{"compound": "NaCl-type AlP", "method": "WC", "bulk modulus [GPa]": 108, "measured": "AlP (F-43m): bulk modulus = 95 GPa"}
{"compound": "AlGa₂N₃", "space_group": "Imm2, No. 44", "system": "at a pressure of 8 GPa", "method": "PBEsol", "bulk modulus [GPa]": 226}
{"compound": "SnO₂", "space_group": "C2, No. 5", "method": "PBE", "volume [Å³/atom]": 28, "measured": "SnO2 (P42/mnm): volume = 11.92 Å³/atom (diffraction)"}
{"compound": "Cd7Ge", "space_group": "P4/mmm", "method": "RPBE", "remark": "doubtful: it includes the strain energy of another functional's geometry", "formation energy [eV/atom]": 0.1}
{"compound": "InHgO", "space_group": "P4/mmm, No. 123", "method": "PBEsol", "formation energy [eV/atom]": -0.2}
{"compound": "K₂SeBr₆", "space_group": "Fm3̄m, No. 225", "system": "at a pressure of 2 GPa", "method": "MACE-MPA-0 (machine-learned potential)", "volume [Å³/atom]": 31, "measured": "K2SeBr6 (Fm-3m) at ambient pressure: volume = 30.91 Å³/atom (diffraction)"}
{"compound": "FePt₃", "space_group": "P4/mmm, No. 123", "system": "at a pressure of 1.5 GPa", "method": "RPBE", "density of states within about 0.4 eV of the Fermi level [states/eV per atom]": 0.870, "largest spin moment on one atom [μB]": 3.357, "measured": "FePt3 (Pm-3m) at ambient pressure: ordered moment = 3.3 μB (for Fe, neutron diffraction)"}
{"compound": "GeHfO₄", "space_group": "Cmmm, No. 65", "method": "PBE", "density [g/cm³]": 7.678, "mean distance to the nearest neighbour [Å]": 1.961, "lattice constant a [Å]": 6.591, "lattice constant b [Å]": 6.719, "lattice constant c [Å]": 3.078, "mean distance from the Hf site to its 6 nearest neighbours [Å]": 2.085}
{"compound": "wurtzite GaN", "method": "PBEsol", "shear modulus (Hill average) [GPa]": 108.2, "Young's modulus (Hill average) [GPa]": 272.5, "elastic constant C11 [GPa]": 346.2, "elastic constant C12 [GPa]": 127.4, "elastic constant C13 [GPa]": 91.76, "measured": "shear modulus = 123 GPa (isotropic average of measured elastic constants), Young's modulus = 287 GPa (wurtzite), C11 = 390 GPa (single crystal, 300 K), C12 = 145 GPa (wurtzite, single crystal, bulk), C13 = 106 GPa (wurtzite, single crystal, bulk)"}
{"compound": "rhombohedral Bi₂Se₃", "method": "HSEsol", "computed smallest direct gap [eV]": 0.498, "measured": "band gap = 0.27 eV (tetradymite, 298 K)"}
{"compound": "SnSi₄CGe₄", "space_group": "Cm, No. 8", "system": "under biaxial strain of +1.6% in the (001) plane, other dimensions fixed", "method": "LDA", "density of states within about 0.2 eV of the Fermi level [states/eV per atom]": 0.080}
{"compound": "In2GaAlP4", "space_group": "R3m", "system": "-2.4% uniaxial strain along [11-20]", "method": "PBE", "volume [Å³/atom]": 23}
{"compound": "SnPtS₂Te₂", "space_group": "P2/m, No. 10", "system": "(001) biaxial strain, ε = -0.75%", "method": "optB86b-vdW", "density of states within about 0.2 eV of the Fermi level [states/eV per atom]": 0.247}
{"compound": "Cu3Au-type La₃In", "system": "(110) biaxial strain, ε = +1%", "method": "MACE-MPA-0 (machine-learned potential)", "remark": "without LO-TO splitting", "highest zone-center phonon frequency [cm-1]": 87}
{"compound": "Ga₂Al₂N₃P", "space_group": "Pm, No. 6", "method": "rSCAN", "remark": "doubtful: it includes the strain energy of another functional's geometry", "formation energy [eV/atom]": -0.8}
{"compound": "Ga₂Al₄SbAs₅", "space_group": "P3m1, No. 156", "method": "PBEsol", "volume [Å³/atom]": 24}